{"formula": "Ga2AlInO6", "sg": "R3", "xc": "r²SCAN", "mean electron mass [electron masses]": 0.27}
{"formula": "thallium monoiodide", "sg": "Cmcm", "experimental value": "volume 38.86 Å³/atom (diffraction)", "xc": "rev-vdW-DF2", "volume [Å³ per atom]": 39.1}
{"formula": "Zr3S2Se4", "sg": "P-3m1", "xc": "PBE0@PBE", "calculated widest gap near the Fermi level [eV]": 1.858, "calculated gap between filled and empty levels [eV]": 1.858}
{"formula": "ordered Hf0.5Zr0.5N", "sg": "P-6m2", "xc": "PET-MAD-S 1.6 (machine-learned potential)", "bulk modulus [GPa]": 224}
{"formula": "ordered GaAs0.75Sb0.25", "sg": "R3m", "case": "neutral antisite As on the Sb sublattice, 32-site supercell", "xc": "PBE+rVV10L", "calculated gap between filled and empty levels [eV]": 0.000}
{"formula": "O3-NaCoO2", "sg": "R-3m", "xc": "GGA-PBE", "calculated band gap [eV]": 0.97}
{"formula": "Hf2ZrC3", "sg": "Immm", "case": "N incorporated on the C sublattice (site 2 of 2), 1/15 substitution", "xc": "GGA-PBE", "lattice constant a [Å]": 3.297, "lattice constant b [Å]": 4.660, "lattice constant c [Å]": 9.889, "mean distance from the doped site to its 6 nearest neighbours [Å]": 2.336, "change in volume per atom [%]": -0.427}
{"formula": "wurtzite AlN", "sg": "P63mc", "experimental value": "band gap 6.2 eV (adamantine, 300 K)", "xc": "HSE06@PBE", "calculated band gap [eV]": 5.54}
{"formula": "gallium monoselenide", "case": "neutral Se vacancy in a sheet, supercell of 36 atoms, under selenium-rich conditions", "xc": "WC", "remark": "doubtful: it includes the strain energy of another functional's geometry", "defect formation energy [eV]": 2.70}
{"formula": "disodium acetylide", "sg": "I41/acd", "case": "(110) slab, film 9.5 angstroms in thickness", "xc": "PBE0@PBE", "calculated band gap [eV]": 5.31}
{"formula": "lonsdaleite (C)", "sg": "P63/mmc", "case": "(10-10) surface, 4.3 Å film, hydrogen-capped", "xc": "r²SCAN+D4", "ionization potential [eV]": 3.64}
{"formula": "platinum", "case": "(110) slab, film 6.9 angstroms in thickness", "xc": "GGA-PBEsol", "density of states within about 0.2 eV of the Fermi level [states/eV per atom]": 1.862}
{"formula": "Co3NiSi8", "sg": "C2/m", "case": "neutral Co vacancy (site 1 of 2), pure-element reservoirs, 36-atom supercell", "xc": "GGA-PBEsol", "defect formation energy [eV]": 2.65}
{"formula": "CoCu", "sg": "P-6m2", "case": "(11-20) slab, film 5.0 angstroms in thickness", "xc": "GGA-PBEsol", "calculated band gap [eV]": 0.00}
{"formula": "zinc-blende InP", "sg": "F-43m", "case": "(110) surface, 8.3 Å film", "experimental value": "surface energy 0.86 J/m² (single crystal, (110) face, indentation bend fracture)", "xc": "GGA-PBE", "surface energy [J/m²]": 0.57}
{"formula": "MnGaAlSe4", "sg": "R3m", "case": "two-dimensional crystal, 2 layers thick", "xc": "PBE+D3(BJ)", "remark": "doubtful", "work function [eV]": 3.68}
{"formula": "ordered W0.5Mo0.5O3", "sg": "P4mm", "case": "neutral O vacancy (next to 1 Mo), -1.6% biaxial (001) strain, 32-atom supercell, elemental reference states", "xc": "GGA-PBEsol", "defect formation energy [eV]": 2.91}
{"formula": "CdZn3SO3", "sg": "Pm", "xc": "PBE+U", "mean electron mass [electron masses]": 0.17}
{"formula": "CsLiS", "sg": "P63/mmc", "case": "(11-20) slab, film 4.3 angstroms in thickness", "xc": "GGA-PBEsol", "surface energy [J/m²]": 0.31}
{"formula": "TaMn", "sg": "Cmmm", "case": "(100) slab, film 6.4 angstroms in thickness", "xc": "GGA-PBE", "work function [eV]": 3.65}
{"formula": "hexagonal-diamond Ge", "sg": "P63/mmc", "case": "(11-20) surface, 6.0 Å film, hydrogen-capped", "xc": "HSE06", "calculated smallest direct gap [eV]": 3.039}
{"formula": "ordered PtS0.5Se1.5", "sg": "P-3m1", "case": "neutral Se vacancy (site 2 of 3), 36-site supercell", "xc": "PBE+D3(BJ)", "mean outward shift of the defect site's first shell of neighbours [Å]": -0.032, "largest shift of a host atom [Å]": 0.088}
{"formula": "germanium(IV) oxide", "sg": "I41/amd", "case": "(001) slab, film 9.1 angstroms in thickness", "xc": "GGA-PBEsol", "mean distance to the nearest neighbour [Å]": 1.887, "distance between the film's outermost nuclei [Å]": 7.817, "shortest distance between two atoms [Å]": 1.868}
{"formula": "hexagonal gadolinium sesquioxide", "sg": "P-3m1", "experimental value": "Gd2O3 (Ia-3): volume 15.70 Å³/atom (diffraction)", "xc": "SevenNet-0+D3(BJ) (machine-learned potential)", "volume [Å³ per atom]": 14.1}